{"formula": "GaFeO3", "sg": "R-3", "xc": "DFT-PBE", "unit-cell parameter a [Å]": 5.087, "lattice parameter c [Å]": 13.74, "crystallographic density Dx [g/cc]": 5.613, "average nearest-neighbor distance ⟨dNN⟩ [Å]": 1.952, "expt.": "GaFeO3 (Pna21): density 5330 kg/m³"}
{"formula": "Pb3ZrTi2O9", "sg": "P4mm", "xc": "MACE-MPA-0 (machine-learned potential)", "E_f [eV/atom]": -2.50}
{"formula": "4H-Ag", "sg": "P63/mmc", "xc": "DFT-PBEsol", "unit-cell parameter a [Å]": 2.872, "lattice parameter c [Å]": 9.335, "crystallographic density Dx [g/cc]": 10.75, "average nearest-neighbor distance ⟨dNN⟩ [Å]": 2.863, "minimum first-shell coordination distance d_min of Ag [Å]": 2.863, "maximum first-shell bond length around silver [Å]": 2.872, "expt.": "a = 2.886, c = 10 Å (diffraction); Ag (Fm-3m): density 10.5 g/cm³ (bulk)"}
{"formula": "ZnBi2SnO6", "sg": "R3", "case": "+0.5% uniaxial strain along [11-20]", "xc": "DFT-PBEsol", "average strain perpendicular to the loading direction [%]": -0.204}
{"formula": "Ti4Ni4GeSi3", "sg": "Pm", "xc": "DFT-r2SCAN", "density of states within about 0.4 eV of the Fermi energy [states/eV per atom]": 0.468}
{"formula": "ReMoO6", "sg": "P4/mmm", "case": "(001)-plane biaxial strain: +2%, cell clamped out of plane", "xc": "DFT-PBEsol", "density of states within about 0.2 eV of the Fermi energy [states/eV per atom]": 0.159}
{"formula": "LiInO2", "sg": "I41/amd", "xc": "DFT (LDA)", "effective mass of electrons [m0]": 0.31}
{"formula": "W4Mo2Ir3Ag3", "sg": "Pm", "case": "-3% biaxial strain in the (001) plane", "xc": "rSCAN", "density of states within about 0.4 eV of the Fermi energy [states/eV per atom]": 0.588, "ΔE vs. the undeformed cell [meV atom⁻¹]": 45.24, "direction-averaged in-plane stress σip (positive for tension) [GPa]": -15.36}
{"formula": "Mo2C", "sg": "Pbcn", "xc": "CHGNet 0.3.0 (machine-learned potential)", "lowest Γ-point phonon frequency excluding acoustic modes (imaginary reported as negative) [cm^-1]": 67.53}
{"formula": "PtS2", "case": "sheet", "xc": "DFT-PBE", "electron affinity χ [eV]": 4.56}
{"formula": "Li2NbBiO6", "sg": "R3", "case": "under uniaxial strain of +2% in the [0001] direction", "xc": "DFT-PBE", "hole effective mass (harmonic mean over directions) [m0]": 1.946, "ΔE vs. the undeformed cell [meV atom⁻¹]": 1.331, "applied uniaxial stress (σ > 0 for tension) [GPa]": 1.685}
{"formula": "PtNiGe2", "sg": "P21/c", "xc": "DFT-PBEsol", "minimum first-shell coordination distance d_min of Ni [Å]": 2.355, "maximum first-shell bond length around nickel [Å]": 2.868}
{"formula": "Cd3MgCo2O6", "sg": "P31m", "xc": "DFT-r2SCAN", "remark": "not the ground state", "density of states within about 0.4 eV of the Fermi energy [states/eV per atom]": 0.351, "spin polarization near EF [%]": -95.89, "largest single-site spin moment (m_max) [Bohr magnetons]": 2.427}
{"formula": "BrF3", "sg": "Cmc21", "case": "(001)-plane biaxial strain: +1%, cell clamped out of plane", "xc": "HSE06@PBE", "computed direct band gap [eV]": 4.049}
{"formula": "Ag3Cu3Al2", "sg": "R-3m", "case": "(0001)-plane biaxial strain: -3.6%", "xc": "MACE-MPA-0 (machine-learned potential)", "ΔE vs. the undeformed cell [meV atom⁻¹]": 27.11, "direction-averaged in-plane stress σip (positive for tension) [GPa]": -8.383}
{"formula": "rutile TiO2", "sg": "P42/mnm", "xc": "AM05", "remark": "doubtful", "effective mass of electrons [m0]": 0.82, "expt.": "TiO2 (anatase, I41/amd): electron mass 1 m_e (single crystal)"}
{"formula": "TiMoCoAl", "sg": "Pmmm", "case": "-1.5% biaxial strain in the (010) plane", "xc": "DFT-PBE", "unit-cell parameter a [Å]": 3.157, "b [Å]": 4.151, "lattice parameter c [Å]": 4.219, "crystallographic density Dx [g/cc]": 6.900, "average nearest-neighbor distance ⟨dNN⟩ [Å]": 2.607, "minimum first-shell coordination distance d_min of Co [Å]": 2.607}
{"formula": "SnSb2Te4", "case": "2D form", "xc": "DFT-PBEsol", "electron affinity χ [eV]": 4.28}
{"formula": "CoAg2Cu", "sg": "P2/m", "case": "(010)-plane biaxial strain: +0.8%", "xc": "DFT-PBEsol", "density of states within about 0.2 eV of the Fermi energy [states/eV per atom]": 0.902, "avg. Fermi velocity vF [10⁵ m/s]": 3.030, "spin polarization near EF [%]": -67.47, "largest single-site spin moment (m_max) [Bohr magnetons]": 1.700, "ΔE vs. the undeformed cell [meV atom⁻¹]": 1.061}
{"formula": "Hf3TiO8", "sg": "P-4m2", "case": "on the lattice of Hf3ZrO8", "xc": "DFT-PBE", "computed band gap [eV]": 2.20}
{"formula": "rhombohedral Bi", "case": "(0001)-plane biaxial strain: +1.5%", "xc": "DFT-PBEsol", "lowest Γ-point phonon frequency excluding acoustic modes (imaginary reported as negative) [cm^-1]": 57.28}
{"formula": "ZrPtS4", "case": "2D form, -1% in-plane uniaxial strain perpendicular to the shortest lattice vector", "xc": "SevenNet-0 (machine-learned potential)", "remark": "without LO-TO splitting", "ω_max(Γ) [cm^-1]": 317}
{"formula": "In2ScAlO6", "sg": "P4/mmm", "case": "at 10 GPa", "xc": "DFT-PBE", "density of states within about 0.2 eV of the Fermi energy [states/eV per atom]": 0.293}
{"formula": "MnP-type VAs", "xc": "SevenNet-0 (machine-learned potential)", "atomic volume [Å³ per atom]": 15.5}
{"formula": "NaH4GaO4", "sg": "P2/m", "xc": "PBE+D3", "computed band gap [eV]": 2.93}
{"formula": "CrSb", "sg": "Cmcm", "xc": "PET-OMat-S (machine-learned potential)", "E − E(P63/mmc) [meV atom⁻¹]": -0.53}
{"formula": "NiAs-type TiS", "xc": "DFT (LDA)", "remark": "without LO-TO splitting", "ω_max(Γ) [cm^-1]": 373}
{"formula": "BaSnGe3O9", "sg": "P-6c2", "case": "at 16 GPa", "xc": "DFT-PBEsol", "atomic volume [Å³ per atom]": 13.5, "expt.": "BaSnGe3O9 (P-6c2) at ambient pressure: volume 15.04 Å³/atom (diffraction)"}
{"formula": "LaTiAl4", "sg": "P6/mmm", "case": "+4.5% uniaxial strain along [11-20]", "xc": "DFT-PBEsol", "remark": "without LO-TO splitting", "ω_max(Γ) [cm^-1]": 364}
{"formula": "diamond-cubic Ge", "xc": "DFT-HSE06", "computed direct band gap [eV]": 0.290}
{"formula": "Bi3SbTe6", "sg": "R3m", "xc": "vdW-DF-cx", "computed band gap [eV]": 0.24}
{"formula": "GeSi5", "sg": "Imm2", "case": "external pressure of 4 GPa", "xc": "HSE06@PBE", "computed band gap [eV]": 1.04}